Computed values

We ran r2SCAN on Zr6CSn (R-3) and found that its V/N is 21.0 Å^3/atom.
We ran r²SCAN+D3(BJ) on AlGa3S4I4 (Cm) and found that its V/N is 29.5 Å^3/atom.
We ran r²SCAN-L on cubic antiperovskite Ca3GeO (Pm-3m) (at 3 GPa) and found that its V/N is 19.8 Å^3/atom. When Ca3GeO (Pm-3m) at ambient pressure is measured, the volume is 21.14 Å³/atom (diffraction).
When CaZrN2 (R-3m) is calculated with r²SCAN+SOC, the V/N is 13.3 Å^3/atom.